Within r2SCAN+rVV10, PbSO3 (lead sulfite) (P2_1/m, No. 11) is found to have a mean atomic volume of 14 Å3/atom. Experimentally, it has a volume of 14.77 Å³/atom (diffraction).
Within r2SCAN+rVV10, FeSeCl7 (P1) is found to have a ΔHf of -0.8 eV/atom.
Pt3MnNdB (P6/mmm, No. 191) was studied in r2SCAN meta-GGA (remark: 4f moments left out), where its magnetic moment equals 0.7 μB per atom.
Ba2OSe (Pmmn, No. 59) was studied in r2SCAN meta-GGA, where its mean atomic volume equals 30 Å3/atom.
Within GGA-PBEsol, ReTaTi (I4mm, No. 107) is found to have a mean atomic volume of 16 Å3/atom.
Within r2SCAN meta-GGA, NiScSi2 (Cmcm, No. 63) is found to have a shear modulus μ of 64.5 GPa and a modulus of elasticity of 168 GPa.
Within HSE06 with spin-orbit coupling, HfHgF6 (P-31c, No. 163) is found to have a difference between the direct and fundamental band gaps (HSE06+SOC) of 0.00 eV and a HSE06 band gap reduction due to spin-orbit coupling of 0.18 eV.
Within r2SCAN meta-GGA, Rh3NaB2 (P6/mmm, No. 191) is found to have a ΔHf of -0.4 eV/atom.
β-SnS (Cmcm) was studied in r2SCAN+rVV10, where its mean atomic volume equals 24 Å3/atom. Measurements on SnS (Pnma) find a volume of 24.19 Å³/atom (diffraction).
Mn4HgTe4 (I4/mmm, No. 139) was studied in HSE06 hybrid DFT, where its computed E_gap equals 1.8 eV.
Within r2SCAN meta-GGA, Ga2InLa2 (Cmmm, No. 65) is found to have a ΔHf of -0.7 eV/atom.
Within PBEsol, at 300 K with vibrations, PtScGe (Pnma, No. 62) is found to have a finite-temperature volume V at 300 K (DFT-PBEsol, vibrations included) of 17.30 Å3/atom.